Calculated properties

formula & symmetry & case & theory & remark & result & measured \\
\hline
RuCo6 & C2/m & (100) surface, 11.7 Å film & DFT (PBEsol) & - & surface energy per unit area 3.16 J/m^2 & - \\
delta-H4NBr & - & - & PBE0@PBE & - & calculated lowest direct band-gap energy E_dir 6.231 eV & - \\
MgP2SnS6 & C2 & nanosheet, 1-layer-thick film & r2SCAN+rVV10 & - & ⟨dNN⟩ 2.178 Å; vertical height h between the lowest and highest atoms 3.358 Å; a 6.331 Å & - \\
1T-PtSe2 & P-3m1 & under +1.5% of biaxial strain in the (0001) plane & DFT (PBE) & doubtful: the average over energy may be far from the value at the Fermi level itself, and can even change the other way & DOS within ~0.4 eV of EF 0.256 states/eV per atom & - \\
calcite-type iron(III) borate & - & neutral boron antisite on the iron site (B(Fe)), periodic cell with 40 atoms & DFT (LDA) & - & net spin magnetic moment per cell 5 Bohr magnetons; maximum spin magnetic moment on a single atom 4.018 Bohr magnetons & - \\
(110) fct CoPt surface & - & 9.5 Å slab & WC & - & DOS within ~0.2 eV of EF 1.436 states/eV per atom; degree of spin polarisation around EF -69.80 %; maximum spin magnetic moment on a single atom 2.090 Bohr magnetons & - \\
ScMnAu4 & C2/m & (010) surface, 5.4 Å film & DFT (PBE) & - & WF 4.16 eV & - \\
In2AlP2As & P3m1 & - & PET-OMAD-S+D3(BJ) (machine-learned potential) & - & K0 71 GPa & - \\
2H-MoS2 & P63/mmc & Ta substituting for Mo, 1 in 8 & DFT (PBE) & - & calculated maximum gap around the Fermi energy 0.559 eV; calculated energy of the lowest unoccupied state relative to the highest occupied state 0.000 eV & - \\
(101) BaCo2As2 surface & I4/mmm & 7.4 Å slab & DFT (PBEsol) & - & ⟨dNN⟩ 2.456 Å; film thickness t from the outermost nuclear positions 6.232 Å; separation of the closest pair of atoms 2.226 Å & - \\
fcc nickel & - & gold substitutional (Au(Ni)), 1/27 substitution & DFT (PBEsol) & - & DOS within ~0.4 eV of EF 1.534 states/eV per atom; degree of spin polarisation around EF -64.26 %; maximum spin magnetic moment on a single atom 0.626 Bohr magnetons & - \\
(110) chalcopyrite lithium selenoindate surface & - & 6.3 Å slab & PBEsol+D3(BJ) & doubtful: it includes the strain energy of another functional's geometry & surface energy per unit area 0.71 J/m^2 & - \\
(010) HfWO4 surface & Cmmm & 3.5 Å slab & DFT (PBE) & - & DOS within ~0.2 eV of EF 0.467 states/eV per atom & - \\
nickel monosilicide (NiSi) & Pmmn & (010) face, 8.2 Å slab & DFT (PBEsol) & - & surface energy per unit area 1.92 J/m^2 & - \\
ordered Ge0.875Si0.125 & P3m1 & - & hybrid DFT (HSE06) & - & calculated maximum gap around the Fermi energy 0.765 eV; calculated energy of the lowest unoccupied state relative to the highest occupied state 0.765 eV & - \\
(110) beta-strontium disilicide surface & - & 7.8 Å slab & DFT (r2SCAN) & - & ⟨dNN⟩ 2.605 Å; film thickness t from the outermost nuclear positions 6.393 Å; separation of the closest pair of atoms 2.296 Å & - \\
Pb2Si3CGe4 & Cm & - & DFT (PBE) & - & DOS within ~0.4 eV of EF 0.306 states/eV per atom & - \\
(001) pyrite-type CdS2 surface & - & 15.7 Å slab & SCAN & - & ionization potential (IP) 5.22 eV & - \\
Sr2PrSbO6 & Fm-3m & - & DFT (PBEsol) & - & mass density 5.856 g/cm3; ⟨dNN⟩ 2.219 Å; a 8.460 Å; average distance d_avg from Sr to the 12 nearest atoms 2.994 Å & Sr2PrSbO6 (tetragonal): density = 6.02 g/cm³ \\
BiSb3Te6 & Cm & neutral Te vacancy (site 2 of 6), 30-atom cell, from the pure elements & PBEsol+D3(BJ) & doubtful: it includes the strain energy of another functional's geometry & formation enthalpy 1.95 eV & - \\
Zr2HO3 & Pn-3m & - & DFT (PBE) & - & mass density 5.849 g/cm3; ⟨dNN⟩ 2.201 Å; a 5.084 Å; average distance d_avg from H to the 4 nearest atoms 2.201 Å; average distance d_avg from O to the 4 nearest atoms 2.201 Å & - \\
(001) CoNi surface & Pmmn & 12.8 Å slab & MEAM (force field) & - & surface energy per unit area 2.39 J/m^2 & - \\
Ti2TaNbC4 & R3m & neutral tantalum antisite on the niobium site (Ta(Nb)), 32-site supercell, all Δμ = 0 relative to the elemental phases & DFT (LDA) & doubtful: it includes the strain energy of another functional's geometry & formation enthalpy -0.11 eV & - \\
In3GaSe2S2 & P3m1 & lead on the gallium site (Pb(Ga)), 1-in-4 doping, with -3% equibiaxial strain parallel to (0001) & PBE+D3(BJ) & doubtful & substitution energy E_sub 1.52 eV & - \\
W6C5 & C2/m & - & DFT (r2SCAN) & - & DOS within ~0.4 eV of EF 0.315 states/eV per atom & - \\
K2PtC2 & P-3m1 & - & HSE06@PBE & - & calculated lowest direct band-gap energy E_dir 1.743 eV & - \\
ordered W0.5Mo0.5N & P3m1 & indium on the molybdenum site (In(Mo)) (site 2 of 2), 12.5% In doping & DFT (PBE) & - & a 2.864 Å; length of lattice vector c 11.70 Å; average of the 6 shortest interatomic distances from the doping site 2.376 Å; per-atom volume change ΔV/V0 2.083 % & - \\
MnAu4 & I4/m & - & DFT (PBEsol) & - & a 6.428 Å; length of lattice vector c 3.959 Å; mass density 17.11 g/cm3; ⟨dNN⟩ 2.812 Å; separation of the closest pair of atoms 2.810 Å & a = 6.459, c = 4.042 Å (tetragonal Ni4Mo-type, X-ray diffraction), density = 16.7 g/cm³ (ordered tetragonal) \\
sodium lanthanum oxide (NaLaO2) & R-3m & (11-20) face, 7.3 Å slab & DFT (PBEsol) & - & ionization potential (IP) 3.73 eV & - \\
LaY3O4I4 & I4mm & - & PBE+D3(BJ) & - & K0 35 GPa & - \\
(11-20) VNbN2 surface & P3m1 & 6.2 Å slab & DFT (PBE) & - & surface energy per unit area 1.35 J/m^2 & - \\
CaC2 & I4/mmm & neutral Ca vacancy, 48-atom cell, Ca-rich & DFT (LDA) & doubtful: it includes the strain energy of another functional's geometry & formation enthalpy 8.62 eV & - \\